DFT results

- zinc-blende GaN [F-43m], -2.4% uniaxial strain along [110]: DFT-PBEsol static dielectric constant ε0 10.4 [measured: unstrained GaN (zincblende, F-43m): static permittivity 9.3]
- BaGe4O9 [P321, trigonal], (11-20) plane strained biaxially by +0.8%: DFT (r2SCAN) static dielectric constant ε0 10.6
- Li2TlCsBr4 [I-42m, tetragonal]: DFT-PBEsol static dielectric constant ε0 11.4
- GaBN2 [P3m1, trigonal], (0001) plane strained biaxially by +1%: DFT-PBEsol static dielectric constant ε0 10.9
- trirutile Ta2ZnO6: DFT-PBEsol static dielectric constant ε0 37.0 [measured: Ta2ZnO6 (Pbcn): static permittivity 38 (ceramic, at microwave frequency)]
- B4P3Bi [I-42m]: SOGGA11 (remark: doubtful) static dielectric constant ε0 13.2
- anatase TiO2 [I4_1/amd, tetragonal], (001) plane strained biaxially by -1%: DFT-PBEsol static dielectric constant ε0 41.4 [measured: unstrained TiO2 (anatase, I41/amd): static permittivity 31 (average over directions)]
- dolomite CaMgC2O6 [R-3]: DFT-PBEsol static dielectric constant ε0 7.9 [measured: static permittivity 8 (dolomite)]
- ZnSb2O6 [P-31m, trigonal]: N12 static dielectric constant ε0 13.7
- SnMg2S4 [P-3m1, trigonal]: DFT-PBEsol static dielectric constant ε0 11.7
- Ba2Si3O8 [P2_1, monoclinic], (001) plane strained biaxially by -0.75%: DFT (r2SCAN) static dielectric constant ε0 8.1 [measured: unstrained Ba2Si3O8 (P21/c): static permittivity 8.2 (polycrystal, 98.6% dense, Hakki-Coleman resonator)]
- Al2AgAsSe2 [I-4m2, tetragonal]: DFT-PBEsol (remark: doubtful) static dielectric constant ε0 10.4